Simulation summary

| formula | space group | functional | result | experiment |
|---|---|---|---|---|
| CaPRh | I41md, no. 109 | r²SCAN | stiffness coefficient c11 154 GPa; stiffness coefficient c12 60.3 GPa; stiffness coefficient c13 90.4 GPa; stiffness coefficient c33 204 GPa; stiffness coefficient c44 37.3 GPa; stiffness coefficient c66 34.8 GPa | - |
| C24H20Cl2CuN4O4 | P-1, no. 2 | HSE | computed Eg 3.00 eV | - |
| C16H12ClFO3S | P-1, no. 2 | r2SCAN + spin-orbit coupling | spin splitting ΔEVB 0.00 meV; coefficient α of the SOC-induced valence-band spin splitting 0.00 eV Å; conduction-electron spin splitting 0.00 meV; coefficient α of the linear-in-k spin splitting in the conduction band 0.00 eV Å | - |
| As2GeRu3Sc3 | P-62m, no. 189 | r²SCAN | arsenic electric field gradient (Vzz) -7.87 ×10²¹ V/m²; As quadrupolar asymmetry parameter ηQ 0.00; magnitude of CQ(As) 59.2 MHz; highest As NQR frequency 29.6 MHz | - |
| Na6S7Sn2 | C2/c, no. 15 | r2SCAN shifted to the HSE06 gap | RI at 589 nm (44° from the c axis) 2.09; refractive index along the b axis at 589 nm 2.15; n(589 nm) at 28° from the a axis 2.16 | - |
| InSnF3 | Cm | r2SCAN+rVV10 | distance to the convex hull 97 meV per atom; cohesion energy 3.93 eV/atom; mass density 5.01 g/cc; formation energy per atom including spin-orbit coupling -2.167 eV/atom | - |
| Br6CrCs2K | Fm-3m, no. 225 | r2SCAN+U+rVV10 | Cs 5p PDOS per atom integrated over occupied states 6.0; occupied Cs 5p band centre relative to the VBM -6.70 eV; K 3p PDOS per atom integrated over occupied states 6.0; occupied K 3p band centre relative to the VBM -12.05 eV; Cr 3d PDOS per atom integrated over occupied states 4.5; occupied Cr 3d band centre relative to the VBM -2.08 eV | - |
| C4HfScTa2 | P2/m, no. 10 | r²SCAN | g(EF) 0.19 per eV per atom | - |
| Cs2Li2PaTe4 | C2/m | r2SCAN+rVV10 | electron DOS effective mass 10 mₑ; effective conduction band density of states (300 K) 8.5e+20 cm⁻³; ΔE to next CB (same spin) 0.05 eV; hole density-of-states effective mass 22 mₑ; VB effective density of states at 300 K 2.6e+21 cm⁻³; spacing between the uppermost valence band and the next one of like spin 0.92 eV | - |
| Ba2Ga4MgSn3 | P-4m2, no. 115 | r²SCAN | average Bader charge of Ba 1.25 e; average Bader charge of Mg 1.33 e; average Bader charge of Ga -0.63 e; average Bader charge of Sn -0.45 e | - |
| CuInMg2 | Amm2, no. 38 | r²SCAN | V/N 19.3 Å³/atom | - |
| Se3SiZr3 | I4132, no. 214 | r²SCAN | formation energy per atom -1.39 eV/atom | - |
| Fe5Sn7 | I4mm, no. 107 | r²SCAN | g(EF) 0.51 per eV per atom | - |
| CoNbRh | Ima2, no. 46 | r²SCAN | ωp 1.52 eV; square root of the mean-square Fermi velocity 1.53 ×10⁵ m/s; λ × ρ0 35.4 ×10⁻¹⁶ Ω m²; minimum plasma frequency 1.39 eV; plasma frequency along the direction where it is highest 1.60 eV; resistivity scaling figure of merit ρλ for the best axis 31.9 ×10⁻¹⁶ Ω m² | - |
| CoF6Rb2 | Fm-3m, no. 225 | r2SCAN+U | local magnetic moment on Co 0.91 μB | - |
| Cs3F6V | P21/c, no. 14 | r2SCAN+U | average Bader volume per Cs atom 35.3 Å^3; average Bader volume per V atom 7.8 Å^3; average Bader volume per F atom 16.4 Å^3 | - |
| Ba2HfMgS5 | Cmc21, no. 36 | r2SCAN+rVV10 | average Bader charge of Ba 1.48 e; average Bader charge of Mg 1.67 e; average Bader charge of Hf 2.26 e; average Bader charge of S -1.38 e | - |
| CaCoRuAs2 | I-4m2 | r²SCAN | worst-axis ρ0λ 17.5 ×10⁻¹⁶ Ω m² | - |
| Au2BaInMg | I-4m2, no. 119 | r²SCAN | real part of the relative permittivity at 633 nm -12; imaginary part of the dielectric function at 633 nm 10 | - |
| TaNbMo2 | Fm-3m | r²SCAN | abs. cross section per particle volume (small sphere in water, 400–700 nm) 12 μm²/μm³; abs. cross section per particle volume (small sphere in water, 700–1350 nm) 4.0 μm²/μm³ | - |
| BiHgTe3Tl | Cmcm, no. 63 | r2SCAN+rVV10 | minimum mercury–tellurium bond distance d_min 2.81 Å; minimum bismuth–tellurium bond distance d_min 3.16 Å; minimum thallium–tellurium bond distance d_min 3.44 Å | - |
| InTe | R3m, no. 160 | r2SCAN+rVV10 | V/N 35.8 Å³/atom | InTe (Fm-3m): volume = 29.22 Å³/atom (diffraction) |
| Bi3InNa4Te8 | R-3m, no. 166 | r2SCAN+rVV10 | average Bader volume per Na atom 10.3 Å^3; average Bader volume per Bi atom 26.0 Å^3; average Bader volume per In atom 20.1 Å^3; average Bader volume per Te atom 45.9 Å^3 | - |
| Cu2Ga2LaMg | P-3m1, no. 164 | r²SCAN | worst-axis ρ0λ 18.3 ×10⁻¹⁶ Ω m² | - |